{"formula": "ZnGa3Al3", "sg": "R3, #146", "xc": "r2SCAN meta-GGA", "shear modulus [GPa]": 11, "Young's modulus [GPa]": 32}
{"formula": "orthorhombic barium disilicide", "xc": "r2SCAN meta-GGA", "bulk modulus [GPa]": 34, "experiment": "bulk modulus = 27.9 GPa"}
{"formula": "TiVN2", "sg": "R-3m, #166", "xc": "r2SCAN meta-GGA", "bulk modulus [GPa]": 271}
{"formula": "NiPtO3", "sg": "R3c, #161", "case": "temperature: 300", "xc": "r²SCAN+U", "remark": "without scattering by spins", "lattice thermal conductivity in its best direction at 300 K by the Boltzmann equation in r2SCAN+U [W/(m K)]": 45.23, "mean lattice thermal conductivity with one isotope of each element at 300 K by the Boltzmann equation in r2SCAN+U [W/(m K)]": 43.34, "lattice thermal conductivity along a at 300 K by the Boltzmann equation in r2SCAN+U [W/(m K)]": 41.45, "lattice thermal conductivity along b at 300 K by the Boltzmann equation in r2SCAN+U [W/(m K)]": 41.45, "lattice thermal conductivity along c at 300 K by the Boltzmann equation in r2SCAN+U [W/(m K)]": 45.23}
{"formula": "MnFeNi6", "sg": "P4/mmm, #123", "xc": "r2SCAN meta-GGA", "bulk modulus [GPa]": 198}
{"formula": "ZnGaGeN3", "sg": "P21", "xc": "Boltzmann equation in r²SCAN", "ratio of the best direction's lattice thermal conductivity to the worst's at 300 K by the Boltzmann equation in r2SCAN": 1.23, "lattice thermal conductivity in its worst direction at 300 K by the Boltzmann equation in r2SCAN [W/(m K)]": 64.21, "mean width of the phonons, as a share of their frequency, at 300 K by the Boltzmann equation in r2SCAN [%]": 0.50, "mean lattice thermal conductivity in r2SCAN at 300 K [W/(m K)]": 70.9}
{"formula": "BaZnSbP", "sg": "P4/nmm", "xc": "rev-vdW-DF2", "calculated band gap [eV]": 0.00}
{"formula": "ordered Ga0.75Al0.25N", "sg": "I-42m, #121", "xc": "r2SCAN meta-GGA", "formation energy [eV per atom]": -0.89}